How well do first-principles methods describe La4Ni3O10 (Cmce)?

Volume
- measured: 12.16 Å³/atom (diffraction)
- calculated, BLYP: 12.97 Å³/atom
- calculated, r2SCAN+U: 12.29 Å³/atom
- calculated, PBE+U: 12.8 Å³/atom
- calculated, DFT (r2SCAN): 12.18 Å³/atom
- calculated, PBE+D3: 12.08 Å³/atom
- calculated, DFT-LDA: 11.33 Å³/atom
- calculated, rVV10: 12.57 Å³/atom
- calculated, revPBE: 12.76 Å³/atom
- calculated, DFT (PBEsol): 11.71 Å³/atom
- calculated, hybrid DFT (HSE06): 12.19 Å³/atom
- calculated, PBE0: 12.19 Å³/atom
- calculated, optB88-vdW: 12.19 Å³/atom
- calculated, vdW-DF-cx: 11.8 Å³/atom
- calculated, DFT (PBE): 12.38 Å³/atom